crystal  symmetry  case  lab value  theory  volume [Å³ per atom]
ordered Ta0.25Nb0.75C  C2/m  -  -  PBEsol  11.0
ordered Ba0.5Sr0.5ZrO3  Fm-3m  -  -  PBE  14.9
ordered Mg0.5Zn0.5O  P4/mmm  uniaxially strained by +1% along [100]  -  PET-OMAD-S (machine-learned potential)  9.6
cubic perovskite KMnF3  Pm-3m  -1% (001) biaxial strain  unstrained KMnF3 (Pm-3m): volume = 14.70 Å³/atom (298 K, diffraction)  PET-OMat-S (machine-learned potential)  15.3
Ag6InSn  Pmm2  +1% (100) biaxial strain  -  CHGNet 0.3.0 (machine-learned potential)  20.2
FeCo2NiSi8  P4/mmm  under an applied pressure of 4 GPa  -  GFN1-xTB (tight binding)  13.7
RbVCrO6  Imma  under an applied pressure of 2 GPa  -  r2SCAN+rVV10  12.6
InGaS3  R-3  -  -  MACE-MPA-0 (machine-learned potential)  20.7
ordered In1.5Ga0.5O3  R3  -0.75% (0001) biaxial strain  -  PBEsol  11.8
Ir  -  -  volume = 14.15 Å³/atom (diffraction)  PBEsol  14.0
chalcopyrite MgSiN2  -  -3.6% (001) biaxial strain  -  PBEsol  10.4
TiAl3-type TaGa3  -  under an applied pressure of 3 GPa  TaGa3 (I4/mmm) at ambient pressure: volume = 16.05 Å³/atom (diffraction)  r2SCAN  15.3
Ge  -  under an applied pressure of 8 GPa  Ge (Fd-3m) at ambient pressure: volume = 22.64 Å³/atom (298 K, diffraction)  PBE  21.6
PtNi3Ge2Si2  Pm  -0.5% uniaxial strain along [010]  -  PBEsol  13.3
24R-SiC  R3m  +2.4% uniaxial strain along [1-100]  unstrained SiC (24-layer polytype, R3m): volume = 10.37 Å³/atom (diffraction)  PBE  10.7
Zr3Nb2C5  I4/mmm  under an applied pressure of 10 GPa  -  PET-MAD-S 1.6 (machine-learned potential)  11.8